First-principles data

When Cu8Hg3WSi4Te8Se8 (space group No. 5) is calculated with r2SCAN+rVV10, the bulk modulus is 63 GPa.

We ran r²SCAN on NiPd3S4 (space group No. 84) and found that its bulk modulus is 125 GPa.

When Ti4Pb (space group No. 87) is calculated with r²SCAN, the bulk modulus is 107 GPa.

When HoCu11Si (space group No. 12) is calculated with r²SCAN, the bulk modulus is 145 GPa.

When Mg2Ga2SeS4 (space group No. 156) is calculated with r2SCAN+rVV10, the bulk modulus is 45 GPa.

When 2H-CuAlO2 (space group P63/mmc) is calculated with r2SCAN+U+rVV10, the bulk modulus is 192 GPa. Measurements on CuAlO2 (R-3m) find a bulk modulus of 200 GPa (high-pressure X-ray diffraction).

When PbTeSe3 (space group P21/c) is calculated with r2SCAN+rVV10, the bulk modulus is 21 GPa.

We ran r²SCAN on magnesium nitride (space group No. 206) and found that its bulk modulus is 119 GPa.

When ZrMnIr (space group Imma) is calculated with r²SCAN, the bulk modulus is 181 GPa.

When Zr4IrCu (space group No. 97) is calculated with r²SCAN, the bulk modulus is 133 GPa.

When Cs4MgCl6 (space group No. 167) is calculated with r2SCAN+rVV10, the bulk modulus is 18 GPa.

We ran r²SCAN on Co2RuSn (space group No. 225) and found that its bulk modulus is 177 GPa.

We ran PBEsol on Pd3Pb (space group Pm-3m) and found that its bulk modulus is 160 GPa.

When NaCl·2H2O (space group No. 14) is calculated with r2SCAN+rVV10, the bulk modulus is 23 GPa.

We ran r²SCAN on Li6Ba2Mg (space group No. 12) and found that its bulk modulus is 13 GPa.

We ran r2SCAN+rVV10 on Cu3In (space group No. 194) and found that its bulk modulus is 132 GPa.